Q: What does DFT-PBEsol give for tetragonal NiPO4 (I4_1md, no. 109)?
A: The largest atomic spin magnetic moment is 0.810 μ_B.

As measured, TlMnF3 (Pm-3m) has an ordered moment of 4.9 μB (for Mn, neutron powder diffraction).
Task: estimate the PBEsol+SOC result for cubic perovskite TlMnF3.
Answer: largest atomic spin magnetic moment 4.475 μ_B and largest single-atom μ_orb (magnitude) 0.001 μ_B

Task: estimate the r²SCAN+D3(BJ) result for monoclinic HfZrVS6 (Cm, no. 8) (spins antiparallel between neighbouring (001) planes).
Answer: largest atomic spin magnetic moment 1.083 μ_B and energy relative to the ferromagnetically initialized configuration 1.99 meV per V atom

Task: estimate the DFT-PBE result for LaNiBC (P41).
Answer: largest atomic spin magnetic moment 0.000 μ_B

Q: What does HSE12s give for MnTiF6 (P-1) (-1% biaxial strain in the (010) plane)?
A: The largest atomic spin magnetic moment is 4.466 μ_B.

Task: estimate the DFT-HSE06 result for tetragonal Ba2CuFeO3S (P4/nmm, no. 129).
Answer: largest atomic spin magnetic moment 4.132 μ_B

Q: What does DFT-PBEsol give for Cs2KTbCl6 (P4/mmm) (P4/mmm order with 67% unlike pairs)?
A: The largest atomic spin magnetic moment is 5.844 μ_B.

Experimentally, CrSBr (Pmmn) has an ordered moment of 3.09 μB (orthorhombic FeOCl-type, for Cr, 1.8 K, neutron powder diffraction).
Q: What does rev-vdW-DF2 give for CrSBr (Pmmn)?
A: The largest atomic spin magnetic moment is 2.885 μ_B, the magnetocrystalline anisotropy K per atom (K > 0 for an easy axis) is -0.028 meV atom⁻¹, the K_MCA (> 0 for an easy axis) is -0.200 MJ/m³ and the M_orb for the most magnetic atomic species is -0.010 μ_B.

Q: What does HSE06+D3 give for monoclinic OsHBr2Cl4 (C2/m, no. 12) (under biaxial strain of -2% in the (100) plane)?
A: The largest atomic spin magnetic moment is 2.086 μ_B, the elastic strain energy is 1.835 meV atom⁻¹ and the average in-plane normal stress (+ tensile, − compressive) is -0.479 GPa.

Task: estimate the optPBE-vdW result for monoclinic Cu2MnSiS3Se (Cm, no. 8) (pressurized to 7.5 GPa).
Answer: largest atomic spin magnetic moment 4.072 μ_B

Q: What does vdW-DF-C09 give for monoclinic VOI (P2/c, no. 13)?
A: The largest atomic spin magnetic moment is 1.627 μ_B.

Task: estimate the HISS result for rhombohedral InGaCrAlO6 (R3, no. 146) (moments aligned ↑↑↓).
Answer: largest atomic spin magnetic moment 2.442 μ_B and total energy with respect to the solution started from parallel spins -0.256 meV per Cr atom

When NiMoO4 (C2/m) is measured, the ordered moment is 1.45 μB (for Ni, 1.5 K, neutron powder diffraction).
Q: What does N12-SX give for wolframite-type NiMoO4 (P2/c) (spins up-up-down)?
A: The largest atomic spin magnetic moment is 1.654 μ_B and the energy measured from the state obtained with initially parallel spins is -12.76 meV per Ni atom.

Task: estimate the sX-LDA result for PbMoF6 (P312) (+3% uniaxial strain along [0001]).
Answer: largest atomic spin magnetic moment 1.807 μ_B

Q: What does DFT-r2SCAN give for cubic Np3Te4 (I-43d, no. 220)?
A: The largest atomic spin magnetic moment is 4.038 μ_B.

Task: estimate the r²SCAN+SOC result for Cr2AuSe4 (Fd-3m) (spins parallel).
Answer: largest atomic spin magnetic moment 3.062 μ_B and largest single-atom μ_orb (magnitude) 0.029 μ_B